Simulation summary

According to PBEsol, Ag2Sb2MnTe6 in C2/m has a longitudinal speed of sound in a polycrystal of 3.178 km/s, a transverse speed of sound in a polycrystal of 1.641 km/s and an elastic Debye temperature of 181.8 K. According to LDA, PS3F in Pc (+1.2% biaxial strain in the (100) plane) has a mean electron mass of 1.74 electron masses. At the PBEsol level, Ni2SrP2 in I4/mmm (-1.2% biaxial strain in the (110) plane) shows a density of states within about 0.2 eV of the Fermi level of 0.626 states/eV per atom, an energy relative to the unstrained cell of 1.543 meV/atom and a mean in-plane stress, positive in tension of -1.330 GPa. At the SevenNet-l3i5 (machine-learned potential) level, BiYMg2O6 in R3 shows an elastic constant C44 of 66.16 GPa, a Poisson's ratio (Hill average) of 0.279, a longitudinal speed of sound in a polycrystal of 5.958 km/s, a transverse speed of sound in a polycrystal of 3.299 km/s and an elastic Debye temperature of 468.9 K. According to r2SCAN, ZrBaN2 in R-3m (+1.6% biaxial strain in the (10-10) plane) (remark: doubtful: the average over energy may be far from the value at the Fermi level itself, and can even change the other way) has a density of states within about 0.2 eV of the Fermi level of 0.074 states/eV per atom. At the LAK level, B11 TiAg in P4/nmm (+1.6% uniaxial strain along [110], other dimensions held) shows a density of states within about 0.2 eV of the Fermi level of 0.365 states/eV per atom. At the PBEsol level, CdGeS2 in P4/mmm (on the lattice of MgGeS2) shows a bulk modulus of 102 GPa. According to HISS, Nb5O2 in I4/mmm has a density of states within about 0.2 eV of the Fermi level of 0.421 states/eV per atom. At the r2SCAN level, Cu6Ti2B in Fm-3m shows an energy of formation of 0.13 eV per atom. When CO2 (Pa-3) at ambient pressure is measured, the volume is 14.82 Å³/atom (150 K, diffraction). According to LDA, CO2 in Pbcn (at 8 GPa) has a volume of 9.8 Å³ per atom. At the HSE06 level, SnSb3 in Pmm2 shows a density of states within about 0.2 eV of the Fermi level of 0.398 states/eV per atom and an energy relative to the R-3m structure of 28.33 meV/atom. At the PBEsol level, SiAl2C in R-3m shows a bulk modulus of 123 GPa. According to TPSS, WAl2O6 in P-31m has a computed band gap of 2.62 eV. According to HSE06, TaP in Fm-3m has an energy of formation of -0.48 eV per atom. According to r2SCAN, MoC in F-43m has a bulk modulus of 250 GPa. At the optB88-vdW level, NiPdFePt in P2/m shows a net moment of 1.07 μB per atom.